crystal & symmetry & system & theory & remark & result & measured \\
\hline
Sc$_3$GeN$_2$ & P6$_3$/mmc, No. 194 & pressure: 1.5 GPa & SCAN+rVV10 & - & electronic density of states near the Fermi level (within about 0.4 eV) 0.194 states/eV per atom & - \\
HfZr$_3$Ti$_3$Ga & P3m1, No. 156 & - & SCAN & - & electronic density of states near the Fermi level (within about 0.4 eV) 1.009 states/eV per atom & - \\
IrCo$_6$Pt$_5$ & Cmmm, No. 65 & - & GGA-PBEsol & - & electronic density of states near the Fermi level (within about 0.4 eV) 1.287 states/eV per atom; near-E$_F$ spin polarization -34.17 %; max. atomic spin moment m$_s$ 1.826 μ_B & - \\
TiNb$_{11}$ & Cmmm, No. 65 & -2% uniaxial strain parallel to [100] & GGA-PBEsol & - & electronic density of states near the Fermi level (within about 0.4 eV) 1.431 states/eV per atom & - \\
MnRuIrGa & R3m, No. 160 & - & HSE & - & electronic density of states near the Fermi level (within about 0.4 eV) 0.329 states/eV per atom; max. atomic spin moment m$_s$ 3.860 μ_B & - \\
HfZr$_7$C$_4$P & R3m, No. 160 & - & r²SCAN & - & electronic density of states near the Fermi level (within about 0.4 eV) 0.370 states/eV per atom; Hill shear modulus 89.53 GPa; aggregate Young's modulus Y (VRH) 220.7 GPa; elastic stiffness coefficient c$_{11}$ 314.1 GPa; elastic stiffness coefficient c$_{12}$ 73.22 GPa; elastic stiffness coefficient c$_{13}$ 68.47 GPa & - \\
tetragonal CeAu4ZnGa & I-4m2, no. 119 & - & GGA-PBEsol & - & electronic density of states near the Fermi level (within about 0.4 eV) 1.588 states/eV per atom; near-E$_F$ spin polarization 36.57 %; max. atomic spin moment m$_s$ 0.424 μ_B & - \\
SnZn7Se4Te4 & Pm & - & rev-vdW-DF2 & - & electronic density of states near the Fermi level (within about 0.4 eV) 0.213 states/eV per atom & - \\
Co$_2$B & I4/mcm, No. 140 & in the ferromagnetic phase & r²SCAN & - & electronic density of states near the Fermi level (within about 0.4 eV) 0.648 states/eV per atom; near-E$_F$ spin polarization -60.95 %; max. atomic spin moment m$_s$ 1.442 μ_B & Co2B (tetragonal CuAl2-type, I4/mcm): ordered moment = 0.8 μB (for Co) \\
ordered Cd$_{0.5}$Hg$_{0.5}$Se & P4/mmm, No. 123 & pressure: 0.5 GPa & TM & - & electronic density of states near the Fermi level (within about 0.4 eV) 0.393 states/eV per atom & - \\
Ti$_2$Si$_2$MoC$_5$ & P3m1, No. 156 & P3m1 ordered phase, 12% dissimilar pairs & LDA & - & electronic density of states near the Fermi level (within about 0.4 eV) 0.337 states/eV per atom & - \\
Ag$_2$ZnSnS$_4$ & P2, No. 3 & - & r²SCAN & - & electronic density of states near the Fermi level (within about 0.4 eV) 0.254 states/eV per atom; energy difference ΔE with respect to the P$\bar{4}$2c ordered configuration 120.3 meV per atom & - \\
Sc8TeS3 & I4mm & - & r²SCAN & - & electronic density of states near the Fermi level (within about 0.4 eV) 0.735 states/eV per atom & - \\
In$_2$Au$_4$SbBi & Cccm, No. 66 & - & GGA-PBEsol & doubtful & electronic density of states near the Fermi level (within about 0.4 eV) 0.406 states/eV per atom & - \\
Hf$_2$Ta$_6$SiGe$_3$ & C2, No. 5 & - & OFR2 & - & electronic density of states near the Fermi level (within about 0.4 eV) 0.556 states/eV per atom & - \\
ordered Sn$_{1.5}$Ge$_{0.5}$N & P6$_3$/mmc, No. 194 & - & SOGGA11 & - & electronic density of states near the Fermi level (within about 0.4 eV) 0.351 states/eV per atom & - \\
Ru3PtNi2 & Pmma & - & TM & - & electronic density of states near the Fermi level (within about 0.4 eV) 1.410 states/eV per atom & - \\
HfZrCu$_2$Ga$_2$ & P$\bar{6}$m2, No. 187 & - & BEEF-vdW & - & electronic density of states near the Fermi level (within about 0.4 eV) 0.685 states/eV per atom & - \\
Fe2TeSe6 & P42/mnm & - & GGA-PBEsol & - & electronic density of states near the Fermi level (within about 0.4 eV) 0.801 states/eV per atom; near-E$_F$ spin polarization -13.42 %; max. atomic spin moment m$_s$ 1.575 μ_B & - \\
Lu8AsP3Sb4 & I4/mmm & on the lattice of Sc8AsP3Sb4 & PBEsol+SOC & - & electronic density of states near the Fermi level (within about 0.4 eV) 0.141 states/eV per atom & - \\
YMn2SnSi & I4mm, #107 & +1% uniaxial strain along [110] & GGA-PBEsol & - & electronic density of states near the Fermi level (within about 0.4 eV) 0.569 states/eV per atom; max. atomic spin moment m$_s$ 2.173 μ_B; strain energy 0.942 meV per atom; applied uniaxial stress (σ > 0 for tension) 1.808 GPa & - \\
TaMo$_3$Se$_6$Te$_2$ & P$\bar{6}$m2, No. 187 & - & LDA & - & electronic density of states near the Fermi level (within about 0.4 eV) 0.269 states/eV per atom & - \\
ordered TaSe$_{0.75}$S$_{1.25}$ & Cm, No. 8 & Cm ordered phase, 50% dissimilar pairs & HSE06+D3(BJ) & - & electronic density of states near the Fermi level (within about 0.4 eV) 0.366 states/eV per atom & - \\
Ca$_2$LaYIn$_4$Si$_4$ & C2/m, No. 12 & - & HSE & - & electronic density of states near the Fermi level (within about 0.4 eV) 0.313 states/eV per atom & - \\